γ-nickel was studied in DFT (LDA), where its bulk elastic modulus equals 260 GPa. Experimentally, it has a bulk modulus of 186 GPa. Zn4TeSe3 (space group P-43m) was studied in DFT-r2SCAN, where its bulk elastic modulus equals 61 GPa. black arsenic was studied in DFT (LDA), where its bulk elastic modulus equals 43 GPa. Experimentally, As (R-3m) has a bulk modulus of 63.1 GPa (298 K). Within rigid-ion Morse (force field), Ba6SnSiO10 (space group I-42m) is found to have a bulk elastic modulus of 57 GPa. Ta3VSe10 (space group P-4) was studied in PET-MAD-S 1.6 (machine-learned potential), where its bulk elastic modulus equals 28 GPa. Within SevenNet-l3i5 (machine-learned potential), MnCoIr (space group Imma) (remark: not the ground state) is found to have a bulk elastic modulus of 160 GPa. GaSb (space group I4mm) (at 1.5 GPa) was studied in rVV10, where its bulk elastic modulus equals 51 GPa. As measured, GaSb (F-43m) at ambient pressure has a bulk modulus of 56.5 GPa. Within PBE+D4, CdI2-type magnesium bromide is found to have a bulk elastic modulus of 19 GPa. silver oxide (Ag2O) (space group P-3m1) (on the lattice of Ag2F) was studied in PET-OMat-S (machine-learned potential), where its bulk elastic modulus equals 53 GPa. Within GFN1-xTB (tight binding), hexagonal-diamond germanium is found to have a bulk elastic modulus of 70 GPa. Experimentally, Ge (diamond, Fd-3m) has a bulk modulus of 77.2 GPa (298 K). CoCu2Al (space group R-3m) was studied in PET-OMat-S (machine-learned potential), where its bulk elastic modulus equals 139 GPa. Within revPBE, Cu3Au-type AuAg3 is found to have a bulk elastic modulus of 104 GPa.